Task: estimate the HSE06 result for S on the P site in orthorhombic Sr4PSe2 (space group Cmcm) (on 1 of 6 sublattice sites).
Answer: energy of substitution -0.95 eV

Task: estimate the r2SCAN+SOC result for Sn on the Al site (12-fold site) in orthorhombic IrCuAl2 (space group Cmme) (on 1 of 24 sublattice sites).
Answer: energy of substitution 2.69 eV

Q: What does rev-vdW-DF2 give for trigonal SrRh2O6 (space group P-31m)?
A: The D(E) averaged from about 0.4 eV below to about 0.4 eV above EF is 0.791 states/eV per atom, the spin polarisation in the vicinity of the Fermi level is 1.54 % and the maximum spin magnetic moment on a single atom is 0.530 μ_B.

Q: What does vdW-DF2 give for a (110)-oriented film of CoPt2Cu (approx. thickness 8 Å, Al instead of the outermost Co)?
A: The D(E) averaged from about 0.2 eV below to about 0.2 eV above EF is 0.848 states/eV per atom, the spin polarisation in the vicinity of the Fermi level is -37.98 % and the maximum spin magnetic moment on a single atom is 1.788 μ_B.

Q: What does HSE06 give for Cs2RbCr3Se6 (space group Cm)?
A: The G_VRH is 28.05 GPa, the E_VRH is 69.83 GPa, the maximum spin magnetic moment on a single atom is 3.238 μ_B, the mixing enthalpy with respect to R3m RbCrSe2 and R3m CsCrSe2 is 3.371 meV per atom, the Hill-averaged Poisson ratio is 0.245 and the longitudinal sound speed in the polycrystalline material is 3.980 km/s.

Task: estimate the PET-OMat-S (machine-learned potential) result for Sc on the Cu site in orthorhombic Ba2CuO3 (space group Immm) (on 1 of 5 sublattice sites).
Answer: energy of substitution -4.63 eV

Task: estimate the PBEsol result for monoclinic Cs2BaI4 (space group C2/m).
Answer: hole effective mass (harmonic mean over directions) 0.816 mₑ, G_VRH 4.77 GPa, E_VRH 12.33 GPa, Hill-averaged Poisson ratio 0.292 and longitudinal sound speed in the polycrystalline material 1.944 km/s

Task: estimate the PET-OMat-S (machine-learned potential) result for a tetragonal Nb3Ge2(100) slab (space group P4/mbm) (slab thickness = 13.6 Å).
Answer: surface energy γ 2.01 J/m^2

Task: estimate the r2SCAN+rVV10 result for the (010) surface of Ba6PtS5 (space group C2/m) (13.4 Å film).
Answer: ionisation energy 4.09 eV

Task: estimate the LDA result for the (100) surface of Fe5Ga (space group C2/m) (10.4 Å film).
Answer: net spin moment 1.94 μB/atom

Task: estimate the PBEsol result for galena (PbS) (space group Fm-3m).
Answer: volume per atom 25.6 Å³/atom
When it is measured, the volume is 26.15 Å³/atom (diffraction).

Q: What does mBEEF give for tetragonal Mg2NiAg (space group P4/mmm) (remark: doubtful: it includes the strain energy of another functional's geometry)?
A: The E_form is -0.24 eV atom⁻¹.

Q: What does vdW-DF3-opt2 give for a (110)-oriented film of V3W6Cr2 (~8 Å thick, indexed on the ordered crystal's axes, outermost Cr replaced by Mo)?
A: The work function is 4.74 eV.

Q: What does PBEsol give for trigonal Ti2CoNi2Si4 (space group P3m1)?
A: The volume per atom is 13.6 Å³/atom.

Q: What does PET-OMat-S (machine-learned potential) give for monoclinic VNbO4 (space group C2/m)?
A: The volume per atom is 13.5 Å³/atom.

Task: estimate the SevenNet-0 (machine-learned potential) result for tetragonal CrPt12Pd3 (space group P4/mmm).
Answer: K0 221 GPa